rock-salt yttrium monoselenide, (001) biaxial strain, ε = +1.2%
functional: DFT (PBEsol)
volume: 23.5 Å³/atom
observed: unstrained YSe (Fm-3m): volume 23.76 Å³/atom (diffraction)

Si3Sn [P-4m2], +0.8% biaxial strain in the (001) plane
functional: DFT (r2SCAN)
volume: 23.7 Å³/atom

Ca2SnTiO6 [P4/mmm]
functional: DFT (PBE)
volume: 12.6 Å³/atom

Cd₇S₆Se [R3m]
functional: SevenNet-l3i5 (machine-learned potential)
volume: 26.7 Å³/atom

Pt4SiGe3 [Pm]
functional: rSCAN
volume: 16.1 Å³/atom

anatase TiO2 [I41/amd]
functional: PET-OMAD-S (machine-learned potential)
volume: 11.3 Å³/atom
observed: volume 11.36 Å³/atom (diffraction)

tantalum pentoxide [Cmmm]
functional: DFT (PBE)
volume: 13.8 Å³/atom
observed: Ta2O5 (Pmmm): volume 12.73 Å³/atom (diffraction)

tetragonal perovskite barium titanate, (110) biaxial strain, ε = +3%
functional: rigid-ion Morse (force field)
remark: doubtful
volume: 13.4 Å³/atom
observed: unstrained BaTiO3 (P4mm): volume 12.81 Å³/atom (298 K, diffraction)

HT-lithium cobalt oxide, uniaxial [0001] strain of +1.5%
functional: vdW-DF-cx
volume: 8.1 Å³/atom
observed: unstrained LiCoO2 (R-3m): volume 8.04 Å³/atom (298 K, diffraction)

TaSTe [F-43m]
functional: PET-MAD-S 1.6 (machine-learned potential)
volume: 24.6 Å³/atom

Ti₅C₂N₃ [I4/mmm], (110) biaxial strain, ε = -1%
functional: PET-MAD-S 1.6 (machine-learned potential)
volume: 9.7 Å³/atom

Mo₂WN₃ [P-6m2], uniaxial [0001] strain of -1%
functional: DFT (PBEsol)
volume: 9.8 Å³/atom

ordered In₀.₅GaAl₀.₅O₃ [R3], uniaxial [1-100] strain of +0.5%
functional: SevenNet-0 (machine-learned potential)
volume: 10.5 Å³/atom

PbTaCSn [P3m1]
functional: DFT (PBEsol)
volume: 20.8 Å³/atom

ilmenite NiTiO3 [R-3], -2.4% biaxial strain in the (0001) plane
functional: DFT (PBE)
volume: 10.0 Å³/atom
observed: unstrained NiTiO3 (R-3): volume 10.08 Å³/atom (diffraction)

Sc₂BiAlO₆ [R32]
functional: DFT (PBE)
volume: 12.6 Å³/atom